According to r²SCAN, tetragonal Mo5W4 in I4/mmm, no. 139 has an atomic volume of 16 Å^3/atom.

At the r2SCAN+U level, tetragonal FeBiO4 in I41md, no. 109 shows an atomic volume of 12 Å^3/atom.

According to r²SCAN, trigonal Cu2YP2 in P-3m1, no. 164 has an atomic volume of 17 Å^3/atom.

According to r²SCAN, tetragonal GaCuSiSe4 in I-4, no. 82 has an atomic volume of 23 Å^3/atom.

At the r2SCAN+rVV10 level, hexagonal BaBi2O7B2 in P63/m, no. 176 shows an atomic volume of 14 Å^3/atom.

According to r2SCAN+rVV10, ErNbN2 in P63/mmc has an atomic volume of 12 Å^3/atom.

At the PBEsol level, tetragonal FeLiP in P4/nmm, no. 129 shows an atomic volume of 13 Å^3/atom.

At the r²SCAN level, rhombohedral Hf4N3 in R-3m, no. 166 shows an atomic volume of 13 Å^3/atom.

According to r²SCAN, Zn(OH)2 in P212121 has an atomic volume of 10 Å^3/atom. In the lab, it shows a volume of 10.72 Å³/atom (298 K, diffraction).

According to r2SCAN+U, rhombohedral MnSrF6 in R-3, no. 148 has an atomic volume of 15 Å^3/atom.

According to r2SCAN+rVV10, orthorhombic Mg2PN3 in Cmc21, no. 36 has an atomic volume of 11 Å^3/atom. Experimentally, it has a volume of 10.87 Å³/atom (diffraction).

At the r2SCAN+U level, triclinic TiPtO3 in P-1, no. 2 shows an atomic volume of 12 Å^3/atom.

At the HSE06+D3 level, rhombohedral gallium(III) selenide (Ga2Se3) in R-3m, no. 166 shows an atomic volume of 21 Å^3/atom. When Ga2Se3 (Cc) is measured, the volume is 24.56 Å³/atom (diffraction).

According to r²SCAN, hexagonal Ru3Ni in P63/mmc, no. 194 has an atomic volume of 13 Å^3/atom.

According to r²SCAN, orthorhombic Y2SrSe4 in Pnma, no. 62 has an atomic volume of 28 Å^3/atom.

At the r²SCAN level, tetragonal CuRh2Zr in P4/mmm, no. 123 shows an atomic volume of 15 Å^3/atom.

According to r²SCAN, trigonal ThGaSbO6 in P312, no. 149 has an atomic volume of 13 Å^3/atom.

According to r2SCAN+rVV10, orthorhombic PtSr4 in Cmce, no. 64 has an atomic volume of 45 Å^3/atom.

According to r2SCAN+U, orthorhombic Ti2CaO4 in Cmcm, no. 63 has an atomic volume of 11 Å^3/atom. When it is measured, the volume is 10.87 Å³/atom (diffraction).

At the HSE06 level, tetragonal HgAg2GeS4 in I-42m, no. 121 shows an atomic volume of 23 Å^3/atom.

According to optB88-vdW, rhombohedral BiAsTeSe2 in R3m, no. 160 has an atomic volume of 28 Å^3/atom.

At the r2SCAN+rVV10 level, cubic VTl3Se4 in I-43m, no. 217 shows an atomic volume of 29 Å^3/atom.

At the r2SCAN+U level, triclinic V4Mn3Cs3O16 in P-1, no. 2 shows an atomic volume of 17 Å^3/atom. As measured, it has a volume of 16.60 Å³/atom (diffraction).

According to r²SCAN, tetragonal AuRb2I4 in P4/mmm, no. 123 has an atomic volume of 47 Å^3/atom.

According to r²SCAN, orthorhombic Sc4YO in Cmcm, no. 63 has an atomic volume of 21 Å^3/atom.

According to HSE06, trigonal Pa2NdO6 in P-3m1, no. 164 has an atomic volume of 14 Å^3/atom.

At the r²SCAN level, C14 Laves phase Fe2Ta shows an atomic volume of 14 Å^3/atom.

At the HSE06 level, rhombohedral Bi3AsTe6 in R3m, no. 160 shows an atomic volume of 34 Å^3/atom.

At the r²SCAN level, hexagonal Hf2YB6 in P6/mmm, no. 191 shows an atomic volume of 11 Å^3/atom.

According to optB86b-vdW, rhombohedral cesium dichloroiodide (CsICl2) in R-3m, no. 166 has an atomic volume of 34 Å^3/atom. Experiment gives CsICl2 (R-3m) a volume of 35.27 Å³/atom (diffraction).

At the r²SCAN level, orthorhombic BeMo in Cmcm, no. 63 shows an atomic volume of 12 Å^3/atom.

According to r²SCAN, ScTi4N5 in R-3m has an atomic volume of 10 Å^3/atom.